Computed values

Measurements on undoped ZnSnO3 (R-3) find a band gap of 3.7 eV (powder, optical absorption).
Q: What does HSE give for substitutional Sc on the Sn site in ilmenite-type ZnSnO<sub>3</sub> (Sc doping level: 25%)?
A: The calculated widest gap near the Fermi level is 3.335 eV, the calculated gap between filled and empty levels is 0.000 eV, the net spin moment of the cell is 1 μB and the largest spin moment on one atom is 0.139 μB.

Q: What does PET-OMAD-S (machine-learned potential) give for K<sub>4</sub>Zn<sub>2</sub>PbSn [Amm2, No. 38]?
A: The volume is 35.0 Å³ per atom.

Task: estimate the LMBJ result for a neutral P vacancy (3-fold site) in CaP4 [P21/c] (30-atom cell).
Answer: net spin moment of the cell 1 μB and largest spin moment on one atom 0.287 μB

In experiments on CuPdBiSe3 (P212121), the volume is 22.66 Å³/atom (diffraction).
Task: estimate the HSE result for CuPdBiSe3 [P212121].
Answer: volume 23.6 Å³ per atom

Task: estimate the r²SCAN result for WCo<sub>2</sub>Ni [I4/mmm, No. 139].
Answer: elastic constant C33 412.5 GPa, elastic constant C44 176.8 GPa, Poisson's ratio (Hill average) 0.301, longitudinal speed of sound in a polycrystal 6.004 km/s, transverse speed of sound in a polycrystal 3.203 km/s and elastic Debye temperature 473.2 K

Task: estimate the GGA-PBEsol result for Ca<sub>3</sub>MgS<sub>3</sub>O [Amm2, No. 38] (remark: doubtful: the cell and its end members may not have kept one structure).
Answer: energy of mixing from Ca3MgO4 and Ca3MgS4 in the Cmmm structure 72.21 meV/atom

Q: What does r2SCAN+D3(BJ) give for a sheet of ScSiSe3?
A: The ionization energy is 6.49 eV.

Task: estimate the HSE12s result for Mg<sub>5</sub>La<sub>6</sub>Ag [Cmmm, No. 65].
Answer: density of states within about 0.4 eV of the Fermi level 0.895 states/eV per atom

Task: estimate the GGA-PBEsol result for Ti2PtNi2 [P4/mbm].
Answer: volume 13.2 Å³ per atom

Task: estimate the HSE result for NaSr<sub>2</sub>RuO<sub>6</sub> [P2<sub>1</sub>/c, No. 14] (remark: doubtful).
Answer: calculated widest gap near the Fermi level 1.058 eV

Task: estimate the DD-PBE0 result for TlSn<sub>2</sub>Br<sub>5</sub> [Fmmm, No. 69].
Answer: calculated widest gap near the Fermi level 3.472 eV and calculated gap between filled and empty levels 3.472 eV

Task: estimate the HSE result for a neutral Ca vacancy in CaRh3Sn2 [P6mm] (36-atom cell).
Answer: density of states within about 0.4 eV of the Fermi level 0.406 states/eV per atom

Q: What does r²SCAN give for Ni12AlSi3 [P4/mmm]?
A: The formation energy is -0.43 eV per atom.

Task: estimate the LDA result for Au substituting for Al in AlB2 [P6/mmm] (12.5% Au).
Answer: density of states within about 0.4 eV of the Fermi level 0.152 states/eV per atom

Task: estimate the PET-OMat-S+D3(BJ) (machine-learned potential) result for Sc substituting for Hf in HfZrSSe3 [P-3m1] (1 in 8).
Answer: substitution energy 0.07 eV

Task: estimate the LDA result for Ca2Co4Ga5Ge [Cm] (close pair) (remark: doubtful: it includes the strain energy of another functional's geometry).
Answer: interaction energy of the pair (negative for attraction) -0.081 eV

Task: estimate the HSE12s result for Mo<sub>3</sub>B<sub>2</sub> [P4/mbm, No. 127].
Answer: density of states within about 0.4 eV of the Fermi level 0.395 states/eV per atom

Q: What does GAM give for a neutral Ag antisite on the Zn site (site 3 of 3) in Sr<sub>2</sub>AgZn<sub>4</sub>Ga<sub>3</sub> [P-4m2, No. 115] (supercell of 30 atoms)?
A: The density of states within about 0.4 eV of the Fermi level is 0.438 states/eV per atom.

Q: What does MS1 give for substitutional S on the Cl site (site 2 of 3) in AgCl [R3m, No. 160] (1 of 12 replaced) (remark: doubtful: the moment doesn't fit the electron count, so bands are partly filled on this k-mesh)?
A: The net spin moment of the cell is 0.850 μB and the largest spin moment on one atom is 0.197 μB.

Task: estimate the vdW-DF3-opt2 result for a (100)-oriented surface of NbPd<sub>4</sub> [I4/m, No. 87] (6.2 Å thick film).
Answer: work function 4.82 eV

Q: What does PET-OMat-S (machine-learned potential) give for LuScV<sub>2</sub>O<sub>8</sub> [I-4, No. 82]?
A: The volume is 11.2 Å³ per atom.

Task: estimate the GGA-PBEsol result for RbTlLiMnH6 [P3m1].
Answer: formation energy -0.08 eV per atom

Task: estimate the r²SCAN result for a (101)-oriented surface of MgPd<sub>5</sub>Ag<sub>4</sub> [P4/mmm, No. 123] (12.3 Å thick film).
Answer: density of states within about 0.2 eV of the Fermi level 0.278 states/eV per atom

Task: estimate the GGA-PBEsol result for substitutional C on the N site (3-fold site) in BaN<sub>3</sub>Cl [P2<sub>1</sub>/m, No. 11] (1 of 18 replaced) (remark: doubtful: it relaxed to a cell whose proportions differ from the given one's by over 8%).
Answer: substitution energy 3.04 eV

Q: What does vdW-DF-cx give for substitutional P on the Sb site in Ba<sub>2</sub>MgSbO<sub>6</sub> [Fm-3m, No. 225] (1 of 4 replaced) (remark: doubtful: the average over energy may be far from the value at the Fermi level itself, and can even change the other way)?
A: The density of states within about 0.4 eV of the Fermi level is 0.551 states/eV per atom.

Task: estimate the MS-PBEl result for an isolated sheet of ordered HfS<sub>0.5</sub>Se<sub>1.5</sub> [P2/m, No. 10] (1-layer-thick film) (remark: doubtful: it includes the strain energy of another functional's geometry).
Answer: formation energy -1.41 eV per atom

Q: What does r²SCAN give for substitutional Mn on the Co site in CoPdNi<sub>2</sub> [P4/mmm, No. 123] (1 of 8 replaced)?
A: The lattice constant a is 2.591 Å, the lattice constant c is 7.071 Å, the mean distance from the doped site to its 12 nearest neighbours is 2.527 Å and the change in volume per atom is 0.890 %.

Q: What does SCAN0 give for substitutional Te on the S site (site 2 of 3) in Hg<sub>2</sub>Zn<sub>2</sub>S<sub>3</sub>Se [Pm, No. 6] (1 of 12 replaced)?
A: The calculated widest gap near the Fermi level is 2.124 eV and the calculated gap between filled and empty levels is 2.124 eV.

Task: estimate the r²SCAN result for a (11-20)-oriented surface of CsTiO<sub>6</sub>I [P312, No. 149] (7.8 Å thick film).
Answer: ionization energy 7.73 eV

Task: estimate the HSE06+D3(BJ) result for substitutional S on the P site (next to 3 P) in P<sub>2</sub>Se [P2<sub>1</sub>/m, No. 11] (1 of 16 replaced).
Answer: substitution energy 0.78 eV

Task: estimate the r2SCAN+SOC result for the (010) surface of Y7Pd2S2 [Imm2] (14.9 Å film).
Answer: calculated band gap 0.00 eV

Q: What does vdW-DF3-opt1 give for substitutional Si on the Al site (site 2 of 3) in La<sub>2</sub>PtCu<sub>3</sub>Al<sub>4</sub> [P-4m2, No. 115] (1 of 16 replaced)?
A: The density of states within about 0.4 eV of the Fermi level is 0.624 states/eV per atom.